Ga4CuNi2 [I4/mmm] was studied in DFT-LDA, where its density of states within about 0.2 eV of the Fermi energy equals 0.345 states/eV per atom.
Within SOGGA, CuGe2Sb2As [Cm] is found to have a calculated E_gap of 0.00 eV.
Within rVV10, Sn2Ge3SeTe4 [R3m] is found to have a lowest ω_opt(Γ) (< 0 if imaginary) of 31.08 1/cm.
Within MS2, Ba3SrTa2O9 [P-3m1] (+2% biaxial strain in the (0001) plane) is found to have a calculated Eg (direct) of 3.544 eV.
Within GGA-PBEsol, YTi2N3 [P-3m1] (on the lattice of YZr2N3) is found to have a calculated E_gap of 0.00 eV.
ZnCs2F5 [P4/mmm] was studied in DFT-LDA (remark: without LO-TO splitting), where its highest optical phonon frequency at Γ equals 464 1/cm.
Within HSE12, RhCo [Amm2] (in the unit cell of FeCo) (remark: doubtful: it relaxed to a cell whose proportions differ from the given one's by over 8%) is found to have a density of states within about 0.2 eV of the Fermi energy of 0.237 states/eV per atom, a spin polarization near the Fermi level of -31.07 % and a largest single-site spin moment (m_max) of 2.439 μ_B.
Within r²SCAN+D4, MgBa3O4 [R-3c] is found to have an average electronic part of the relative permittivity of 3.861, a direction-averaged n(0) of 1.965 and a signed birefringence (nε − nω) of 0.059.
Within GGA-PBEsol, Ca5S4Se [I4/mmm] is found to have a formation energy of -2.17 eV/atom.
SnRhV [F-43m] was studied in SCAN, where its cell volume per atom equals 17.9 A^3/atom.
2H-tungsten diselenide (sheared by +1.5% between the [11-20] and [0001] axes) was studied in rVV10, where its calculated E_gap equals 0.92 eV. Measurements on unstrained WSe2 (2H, P63/mmc) find a band gap of 1.2 eV.
CuAuBa2 [P4/mmm] was studied in r2SCAN meta-GGA, where its length of lattice vector a equals 3.967 angstrom, its cell length c equals 7.895 angstrom, its density ρ equals 7.152 g/cm^3 and its average distance from each atom to its closest neighbor equals 3.427 angstrom.
CaCs2Cl2I2 [I4/mmm] was studied in HSE06 hybrid DFT, where its calculated Eg (direct) equals 5.410 eV.
Within r2SCAN meta-GGA, Pb2TiSiO6 [P4/mmm] (remark: doubtful) is found to have an electron effective mass m* of 0.65 m_0.
CdScRbF6 [P312] was studied in r²SCAN+SOC (remark: doubtful), where its harmonic mean of the directional hole effective masses equals 7.430 m_0.
Within PET-MAD-S 1.6 (machine-learned potential), Al2NP [Pmn21] is found to have a cell volume per atom of 14.6 A^3/atom.
Within HSE06 hybrid DFT, HgSiSe [Pmn21] is found to have a calculated E_gap of 0.00 eV.
iodine trifluoride [Cmc21] was studied in HSE06+D3(BJ) (remark: doubtful: the cell's symmetry or starting geometry may have kept it from a lower structure), where its cell volume per atom equals 18.1 A^3/atom.
Ni5Nb [F-43m] was studied in r²SCAN+rVV10, where its formation energy equals -0.17 eV/atom.
MgZn4S3Se2 [R3m] (+3.6% uniaxial strain along [1-100]) was studied in r2SCAN meta-GGA, where its strain energy per atom equals 6.993 meV per atom and its uniaxial stress (+ tensile, − compressive) equals 2.939 GPa.
4H-ZnS [P63mc] (at 7.5 GPa) was studied in HSE12s, where its calculated E_gap equals 4.00 eV. When ZnS (4H, P63mc) at ambient pressure is measured, the band gap is 3.85 eV.
Sc4B2SbTe [P-6m2] was studied in SevenNet-0 (machine-learned potential), where its cell volume per atom equals 19.7 A^3/atom.
Within rVV10, Ti2Zr2GeSi [P4mm] (+1% biaxial strain parallel to (001)) is found to have a cell volume per atom of 18.5 A^3/atom.
Within HSE06 hybrid DFT, Pb3ZrSr4O12 [P-1] (-1.6% biaxial strain parallel to (010)) is found to have a calculated Eg (direct) of 2.422 eV.